{"formula": "BaMgAsF", "sg": "P4/nmm", "case": "F on As's site", "xc": "r2SCAN with HSE06 band edges", "remark": "further charges may be stable", "no-phonon line energy for electron trapping by the defect in charge state +2 [eV]": 1.27, "lattice reorganization energy λ (e⁻ capture, initial q = +2) [eV]": 0.91, "average phonon energy for electron capture in charge state +2 [meV]": 17, "Huang–Rhys factor (lower bound) for electron capture in the +2 charge state": 55.1, "configuration-coordinate crossing-point barrier for electron capture by the +2 charge state [eV]": 0.03}
{"formula": "ordered BaSe0.8S0.2", "sg": "Immm, orthorhombic", "case": "Ba vacancy defect (Vac_{Ba}), Wyckoff position 2a (0, 0, 0)", "xc": "r2SCAN+rVV10 with HSE06 band edges", "remark": "further charges may be stable", "no. of unpaired electrons for defect charge +4": 0.00, "no. of unpaired electrons for defect charge +2": 0.00, "no. of unpaired electrons for defect charge -1": 1, "no. of unpaired electrons for defect charge -2": 0.00}
{"formula": "ErCd3", "sg": "Cmcm", "case": "(010) surface, ending in 2 Cd over Er", "xc": "r²SCAN", "direction-averaged surface stress (tensile positive) [N/m]": 0.7}
{"formula": "bixbyite In2O3", "case": "Al_{i} diffusion, triply positive", "xc": "r²SCAN", "remark": "this method missed its lab check", "E_m (3D) [eV]": 1.59}
{"formula": "magnesium mercury selenide (Mg2HgSe3)", "sg": "Cc, monoclinic", "case": "Al-for-Mg substitution (Al_{Mg}), under growth conditions most conducive to the defect, on the 4a site at (0, 0.08, 0)", "xc": "r2SCAN+rVV10 with HSE06 band edges", "formation energy with the Fermi level at midgap [eV]": -0.24}
{"formula": "sapphire (Al2O3)", "case": "Ga-for-Al substitution complexed with a Ti-for-Al substitution (Ga_{Al}–Ti_{Al})", "xc": "HSE", "metastable (-/2-) level relative to the valence band maximum [eV]": 7.88, "metastable (-/2-) level's depth below the conduction band minimum [eV]": 0.23, "metastable (2-/3-) level relative to the valence band maximum [eV]": 7.72, "metastable (2-/3-) level's depth below the conduction band minimum [eV]": 0.39}
{"formula": "vanadium carbide (V6C5)", "sg": "P3112, trigonal", "xc": "r²SCAN", "average volume per atom [Å3/atom]": 9.7, "experiment": "volume 9.79 Å³/atom (diffraction)"}
{"formula": "magnesium cadmium sulfide (Mg5CdS6)", "sg": "C2/m, monoclinic", "case": "Cd vacancy defect (Vac_{Cd})", "xc": "HSE", "(2+/2-) level relative to the valence band maximum [eV]": 0.61, "(2+/2-) level's depth below the conduction band minimum [eV]": 2.46}
{"formula": "HgCu2SiTe2Se2", "sg": "C2, monoclinic", "case": "Mg-for-Cu substitution (Mg_{Cu}), in the growth limit that most favours this defect", "xc": "r2SCAN+rVV10 with HSE06 band edges", "formation energy at the VBM for charge state +1 [eV]": 0.48, "formation energy at the VBM for charge state 0 [eV]": 1.31}
{"formula": "orthorhombic Sb2Se3", "sg": "Pnma, orthorhombic", "case": "native Se interstitial (Se_{i})", "xc": "HSE", "(4+/3+) level relative to the valence band maximum [eV]": 0.07, "(4+/3+) level's depth below the conduction band minimum [eV]": 1.33, "(3+/2+) level relative to the valence band maximum [eV]": 0.38, "(3+/2+) level's depth below the conduction band minimum [eV]": 1.02, "(2+/0) level relative to the valence band maximum [eV]": 0.65, "(2+/0) level's depth below the conduction band minimum [eV]": 0.76}
{"formula": "ordered In0.75Ga0.25P (210)", "sg": "P-43m, cubic", "case": "terminated by P over 2 In and, on the other side, terminated by P over InGa", "xc": "r²SCAN", "avg. surface energy γ_s [J/m²]": 0.96, "average tensile surface stress (τ_11 + τ_22)/2 [N/m]": 1.9}
{"formula": "hafnium tin sulfide (HfSnS3)", "sg": "Pnma, orthorhombic", "case": "S vacancy defect (Vac_{S}), on the 4c site with fractional coordinates (0.27, 0.25, 0.22)", "xc": "r2SCAN+rVV10 with HSE06 band edges", "remark": "further charges may be stable", "no. of unpaired electrons for defect charge +2": 0.00, "no. of unpaired electrons for defect charge +1": 1, "no. of unpaired electrons for defect charge 0": 0.00}
{"formula": "Sr3CaO4", "sg": "Cmmm", "case": "Sr vacancy, site 2a at 0 0 0", "xc": "HSE", "remark": "further charges may be stable", "(-/2-) level relative to the valence band maximum [eV]": 0.68, "(-/2-) level's depth below the conduction band minimum [eV]": 4.13}
{"formula": "minyulite (KAl2(PO4)2(OH)·4H2O)", "case": "(100) surface, terminated by H over O", "xc": "r2SCAN+rVV10", "out-of-plane displacement of outer hydrogen atoms (positive away from the slab centre) [Å]": 0.23}
{"formula": "barium gallium oxide (Ba2Ga6O11)", "sg": "Pnnm, orthorhombic", "case": "F-for-O substitution (F_{O}), Wyckoff position 8h (0.18, 0.55, 0.16)", "xc": "HSE", "(+/-) level relative to the valence band maximum [eV]": 4.28, "(+/-) level's depth below the conduction band minimum [eV]": 0.26}
{"formula": "beta-Si3N4", "case": "C-for-N substitution complexed with a Hf-for-Si substitution (C_{N}–Hf_{Si})", "xc": "HSE", "association energy for C_{N}^+ + Hf_{Si}^0 → (C_{N}–Hf_{Si})^+ (energy cost of separating the pair) [eV]": -0.42, "association energy for C_{N}^0 + Hf_{Si}^0 → (C_{N}–Hf_{Si})^0 (energy cost of separating the pair) [eV]": -0.56, "association energy for C_{N}^- + Hf_{Si}^0 → (C_{N}–Hf_{Si})^- (energy cost of separating the pair) [eV]": -0.30}
{"formula": "strontium bismuth oxide (Sr2Bi2O5)", "sg": "P21/m, monoclinic", "case": "Pb-for-Bi substitution (Pb_{Bi}), lattice site 2e (0.62, 0.25, 0.04), growth environment where the defect forms most readily", "xc": "r2SCAN with HSE06 band edges", "remark": "further charges may be stable", "formation energy with the Fermi level at midgap [eV]": 0.48}
{"formula": "double perovskite IrNd2NaO6 (001)", "case": "terminated by 0.5 O (out of 2 O) over NdO, NdO, 2 O, NaIr, 2 O, NdO, NdO, 2 O and NaIr and, on the other side, terminated by 1.5 O (out of 2 O) over NaIr", "xc": "r²SCAN", "avg. surface energy γ_s [J/m²]": 1.49, "average tensile surface stress (τ_11 + τ_22)/2 [N/m]": 0.3}
{"formula": "B2 ZnMn (111)", "case": "terminated by a half-occupied layer of Mn over Zn", "xc": "r²SCAN", "μ_loc (topmost Mn atoms) [μ_B]": 4.14}
{"formula": "barium lanthanum silver selenide (BaLaAgSe3)", "sg": "Cmcm, orthorhombic", "case": "(001) surface, terminated by a half-occupied layer of BaAgSe over Se, from the bulk band edges", "xc": "r2SCAN+rVV10", "electron affinity [eV]": 3.09}
{"formula": "iron palladium selenide (FePd2Se2)", "sg": "Ibam, orthorhombic", "case": "dilute Ni dopant", "xc": "r²SCAN", "remark": "it replaces Fe", "ΔH_soln (at solute saturation) [eV]": -0.15, "volume change ΔV [Å³ per solute atom]": -3.5, "μ_solute [μ_B]": 0.2}
{"formula": "tetragonal HfSrO3 (001)", "case": "terminated by HfO2 over SrO, from the bulk band edges", "xc": "HSE", "electron affinity [eV]": 0.56}
{"formula": "NbSbO5", "sg": "C2/c, monoclinic", "case": "random solid solution", "xc": "r²SCAN", "mixing energy per atom (ΔE_mix) [meV atom⁻¹]": -13.1, "interaction parameter of mixing Ω_mix [eV per shared site]": -0.184, "density ρ [g/cm3]": 5.93, "relative volume of mixing ΔV_mix/V_Vegard [%]": -0.1}
{"formula": "ZnBeSi2P4", "sg": "I-4, tetragonal", "case": "O-for-P substitution (O_{P}), in the growth limit that most favours this defect", "xc": "r2SCAN with HSE06 band edges", "formation energy at the VBM for charge state +1 [eV]": 1.72, "formation energy at the VBM for charge state 0 [eV]": 3.11, "formation energy at the VBM for charge state -1 [eV]": 4.51, "formation energy at the VBM for charge state -2 [eV]": 7.21}